Within DFT (PBEsol), InAlS₂ (C2/c, no. 15) is found to have a formation energy of -0.8 eV per atom.
Sb2ScAlO6 (R3m) (+2.25% shear strain between [1-100] and [0001]) was studied in r2SCAN+SOC, where its calculated band gap equals 3.6 eV.
K₂SiH₆ (P3̄m1, no. 164) was studied in DFT-LDA, where its volume equals 11 Å³ per atom.
Within r2SCANh, 15R-ZnS (R3m) (+0.8% biaxial strain in the (0001) plane) is found to have a calculated smallest direct gap of 3.404 eV. In experiments on unstrained ZnS (F-43m), the band gap is 3.7 eV (295 K, optical transmission).
Rb2CdF4 (I4/mmm) was studied in DFT (PBEsol), where its lowest optical phonon at the zone centre (negative if imaginary) equals 43.41 cm⁻¹, its mean electronic relative permittivity equals 2.289, its long-wavelength refractive index (mean over directions) equals 1.513 and its birefringence (extraordinary less ordinary index) equals -0.004.
ZnHg₄Se₂Te₃ (I4̄m2, no. 119) was studied in r2SCAN meta-GGA, where its volume equals 32 Å³ per atom.
Within DFT-LDA, SnGeS₄ (I4̄, no. 82) (+4.5% biaxial strain in the (100) plane, other dimensions held) is found to have a lowest optical phonon at the zone centre (negative if imaginary) of 66.12 cm⁻¹.
W₂SiGe₃ (Amm2, no. 38) was studied in HSE06 hybrid DFT, where its bulk modulus equals 210 GPa.
MgZn₅Te₆ (P3m1, no. 156) was studied in r2SCAN meta-GGA, where its lattice constant a equals 4.347 Å, its lattice constant c equals 21.57 Å, its density equals 5.253 g/cm³ and its mean distance to the nearest neighbour equals 2.661 Å.
TaWRu₄ (Cmmm, no. 65) was studied in DFT (PBEsol), where its elastic Debye temperature equals 299.3 K.
Mg2ZrO4 (C2/m) was studied in TM, where its formation energy equals -3.0 eV per atom.
LaTaO₄ (Cmc2₁, no. 36) (+1.5% biaxial strain in the (100) plane) was studied in SG4, where its volume equals 14 Å³ per atom. In experiments on unstrained LaTaO4 (Cmc21), the volume is 13.61 Å³/atom (diffraction).
Within r2SCAN meta-GGA, Pd₅Ga (P6̄2m, no. 189) is found to have a formation energy of -0.3 eV per atom.
MgYAlSn₂ (P3m1, no. 156) (on the lattice of MgYAlGe2) was studied in DFT (PBEsol), where its density of states within about 0.2 eV of the Fermi level equals 0.195 states/eV per atom.
Within PBEsol+D3(BJ), NaH2N (P-421m) is found to have a volume of 9 Å³ per atom. In experiments on NaH2N (Fddd), the volume is 11.79 Å³/atom (diffraction).
Hg₃ZnS₄ (P4̄3m, no. 215) was studied in HSE06 hybrid DFT, where its calculated band gap equals 1.0 eV.
MnNi (P6̄m2, no. 187) was studied in PBEsol+DMFT (remark: not the ground state), where its largest lasting moment of a d shell in the paramagnet equals 1.430 μB, its largest instantaneous moment of a d shell equals 2.459 μB and its mass enhancement of the quasiparticles equals 2.435.
LaRhAsO (P4/nmm) was studied in DFT (PBEsol), where its resistivity at 300 K equals 59 μΩ cm.
Hf₃VC₂Si₂ (P3m1, no. 156) was studied in DFT (PBEsol), where its density of states within about 0.2 eV of the Fermi level equals 0.480 states/eV per atom, its spin polarisation near the Fermi level equals 0.21 %, its shear modulus (Hill average) equals 113.8 GPa, its Young's modulus (Hill average) equals 282.0 GPa, its elastic constant C11 equals 294.8 GPa and its elastic constant C12 equals 103.1 GPa.
MgAlB₄ (P6/mmm, no. 191) (2 + 2 superlattice) was studied in HSE06 hybrid DFT, where its calculated band gap equals 0.0 eV. When MgAlB4 (phase not stated) is measured, the band gap is 0 eV (a metal, no gap).
Within PET-MAD-S 1.6 (machine-learned potential), Al₄SiGe₃P₄ (Cm, no. 8) is found to have a volume of 21 Å³ per atom.
Within MACE-MPA-0 (machine-learned potential), Zn₂HgSe₂Te (Cm, no. 8) is found to have a highest zone-centre vibration of the computed cell of 196.2 cm⁻¹.
Within r2SCAN meta-GGA, GaAl₃PAs₃ (Pm, no. 6) is found to have a shear modulus (Hill average) of 47.50 GPa, a Young's modulus (Hill average) of 118.7 GPa, a Poisson's ratio (Hill average) of 0.250, a Vickers hardness (empirical estimate) of 7.173 GPa and a longitudinal speed of sound in a polycrystal of 6.123 km/s.
SrSn₂Te₃ (P3̄m1, no. 164) was studied in rev-vdW-DF2, where its hole mass (harmonic mean over directions) equals 0.191 m_e.
MgZnIn (F4̄3m, no. 216) was studied in r2SCAN meta-GGA, where its resistivity at 300 K equals 6 μΩ cm.
YFe2Ga2C (P4/mmm) was studied in MACE-MPA-0 (machine-learned potential), where its formation energy equals -0.4 eV per atom.
RhCu₂In (P4/mmm, no. 123) (-1.2% uniaxial strain along [001]) was studied in r2SCAN meta-GGA, where its lowest optical phonon at the zone centre (negative if imaginary) equals 125.3 cm⁻¹.
In₂Al₂P₃As (R3m, no. 160) (+2% uniaxial strain along [0001], other dimensions held) was studied in DFT (PBEsol), where its lowest optical phonon at the zone centre (negative if imaginary) equals 42.15 cm⁻¹.
Ga₂SSe₂ (Imm2, no. 44) (+2% biaxial strain in the (001) plane) was studied in DFT-LDA, where its energy relative to the unstrained cell equals 4.190 meV/atom and its mean in-plane stress, positive in tension equals 1.485 GPa.
Nb₂Pd₂LiAg (Amm2, no. 38) was studied in r2SCAN meta-GGA, where its density of states within about 0.2 eV of the Fermi level equals 0.694 states/eV per atom.
Al₂P (P3̄m1, no. 164) was studied in HSE06 hybrid DFT, where its lowest optical phonon at the zone centre (negative if imaginary) equals 107.5 cm⁻¹.
YPt₃P (P4mm, no. 99) was studied in MS-PBEl, where its formation energy equals -1.1 eV per atom.